Calculated properties

Task: estimate the DFT-HSE06 result for K-site Ba in Rb4K2Fe2O5 in Cm (1 out of 4).
Answer: theoretical largest spacing between adjacent energy levels near the Fermi level 2.546 eV and theoretical gap between the highest occupied and lowest unoccupied levels 0.000 eV

Q: What does DFT-HSE06 give for Al-site Er in In3Ga2AlAs6 in Pm (1 out of 4)?
A: The theoretical largest spacing between adjacent energy levels near the Fermi level is 1.121 eV, the theoretical gap between the highest occupied and lowest unoccupied levels is 0.707 eV, the net magnetic moment of the simulation cell (spin only) is 3 μB and the largest single-site spin moment (m_max) is 2.979 μB.

Q: What does DD-PBE0 give for BaPbSn2O6 in Pmm2?
A: The theoretical largest spacing between adjacent energy levels near the Fermi level is 3.065 eV and the theoretical gap between the highest occupied and lowest unoccupied levels is 3.065 eV.

Task: estimate the DFT-HSE06 result for ScVO4 in Cmcm.
Answer: theoretical largest spacing between adjacent energy levels near the Fermi level 4.713 eV and theoretical gap between the highest occupied and lowest unoccupied levels 4.713 eV
When ScVO4 (I41/amd) is measured, the optical gap is 3.49 eV (77 K, lowest band of the luminescence excitation spectrum).

Task: estimate the HLE16 result for a neutral vacancy on the Po sublattice (site 1 of 3) in Rb2Po3 in Cc (30 atoms/cell).
Answer: theoretical largest spacing between adjacent energy levels near the Fermi level 0.200 eV and theoretical gap between the highest occupied and lowest unoccupied levels 0.000 eV

Q: What does TASK give for a neutral Cu interstitial in BeZn3S4 in P-43m (32-atom cell)?
A: The theoretical largest spacing between adjacent energy levels near the Fermi level is 3.761 eV and the theoretical gap between the highest occupied and lowest unoccupied levels is 0.000 eV.

Q: What does DFT-HSE06 give for Zn substituting for Ag in Ag2HgGeSe2Te2 in C2 (1 in 8)?
A: The theoretical largest spacing between adjacent energy levels near the Fermi level is 0.263 eV and the theoretical gap between the highest occupied and lowest unoccupied levels is 0.000 eV.

Q: What does DFT-HSE06 give for In-site Zn (site 1 of 4) in In2AlAs3 in P1 (1 out of 12)?
A: The theoretical largest spacing between adjacent energy levels near the Fermi level is 1.035 eV and the theoretical gap between the highest occupied and lowest unoccupied levels is 0.000 eV.

Q: What does N12 give for neutral interstitial S in Y2MnZrS6 in R3 (30 atoms/cell)?
A: The theoretical largest spacing between adjacent energy levels near the Fermi level is 0.838 eV and the theoretical gap between the highest occupied and lowest unoccupied levels is 0.838 eV.

Task: estimate the r²SCAN0 result for Bi-site Mo in Ca2AlBiO6 in P2_1/c (1 out of 4).
Answer: theoretical largest spacing between adjacent energy levels near the Fermi level 2.126 eV, theoretical gap between the highest occupied and lowest unoccupied levels 1.936 eV, net magnetic moment of the simulation cell (spin only) 1 μB and largest single-site spin moment (m_max) 0.185 μB

Q: What does HSE06+D3(BJ) give for BiInSb2Te6 in P1?
A: The theoretical largest spacing between adjacent energy levels near the Fermi level is 0.284 eV and the theoretical gap between the highest occupied and lowest unoccupied levels is 0.284 eV.

Q: What does DFT-HSE06 give for SnSi5N8 in Pm?
A: The theoretical largest spacing between adjacent energy levels near the Fermi level is 4.648 eV and the theoretical gap between the highest occupied and lowest unoccupied levels is 4.648 eV.

Q: What does DFT-HSE06 give for Tl2HgSiSe4 in I-42m?
A: The theoretical largest spacing between adjacent energy levels near the Fermi level is 1.459 eV and the theoretical gap between the highest occupied and lowest unoccupied levels is 1.459 eV.

Task: estimate the HSE12 result for K2AgCoH6 in P-3m1.
Answer: theoretical largest spacing between adjacent energy levels near the Fermi level 3.770 eV and theoretical gap between the highest occupied and lowest unoccupied levels 3.770 eV

Task: estimate the r²SCAN+D3(BJ) result for Te-site As (next to 3 Cd and 1 Hg) in Cd5HgSe4Te2 in Cm (1 out of 6).
Answer: theoretical largest spacing between adjacent energy levels near the Fermi level 0.484 eV and theoretical gap between the highest occupied and lowest unoccupied levels 0.000 eV

Q: What does GW (G0W0@r²SCAN) give for tetragonal rutile SnO2?
A: The theoretical largest spacing between adjacent energy levels near the Fermi level is 2.970 eV and the theoretical gap between the highest occupied and lowest unoccupied levels is 2.970 eV.
As measured, it has a band gap of 3.6 eV (n-type).